Simulation summary

formula; space group; system; method; remark; result; measured
W(110) surface; -; 11.2 Å film; WC; doubtful: it includes the strain energy of another functional's geometry; E_surf 3.5 J m⁻²; W (Im-3m): mean surface energy = 2.8 J/m² (solid-vapor surface)
β-AuSe(010) surface; -; 3.8 Å film; PET-OMAD-S (machine-learned potential); -; E_surf 0.6 J m⁻²; -
Al2AsP; Pm; -; DFT (PBEsol); -; theoretical electronic band gap 1.2 eV; -
Al6NiPt2Ru3(010) surface; Cmmm; 12.8 Å film; DFT (PBEsol); doubtful; density of states N(E) averaged over approximately E_F ± 0.2 eV 0.379 states/eV per atom; -
W2Se3S; Cm; -; PET-OMat-S+D3(BJ) (machine-learned potential); -; "ω_max(Γ) of the simulation cell 394.5 1/cm; alloy formation enthalpy from the R3m parent compounds WS2 and WSe2 -0.019 meV/atom"; -
FeIn2S4; I41/amd; Ag incorporated on the Fe sublattice, 1 in 4; DFT (PBE); -; "density of states N(E) averaged over approximately E_F ± 0.4 eV 0.281 states/eV per atom; spin polarisation of the electronic states near the Fermi level -83.16 %; net spin magnetic moment per cell 13 μB; max. atomic spin moment m_s 3.372 μB"; -
CoIrSi2; P21; neutral Si on the Co site, 32-atom cell, from the pure elements; DFT (PBEsol); -; formation enthalpy 3.6 eV; -
N2TiZr(10-10) surface; R-3m; 3.6 Å film; DFT (PBE); doubtful: it includes the strain energy of another functional's geometry; E_surf 2.7 J m⁻²; -
MgSi(010) surface; P-1; 5.8 Å film; SevenNet-l3i5 (machine-learned potential); -; E_surf 0.5 J m⁻²; -
B4Fe(010) surface; Pnnm; 13.2 Å film; r²SCAN+rVV10; -; magnetization M 0.1 μB/atom; -
CdP2; I4122; -; DFT (PBEsol); -; "length of lattice vector a 7.666 angstrom; length of lattice vector c 4.433 angstrom; mass per unit volume 4.446 g/cm³; average nearest-neighbour interatomic distance 2.337 angstrom; average nearest-neighbor distance around Cd (CN = 4) 2.600 angstrom"; "a = 7.683, c = 4.46 Å (X-ray diffraction); CdP2 (α, Pna21): density = 4.19 g/cm³ (single crystal, directly measured density)"
C2CrTa; R-3m; -; DFT (PBEsol); -; theoretical electronic band gap 0.0 eV; -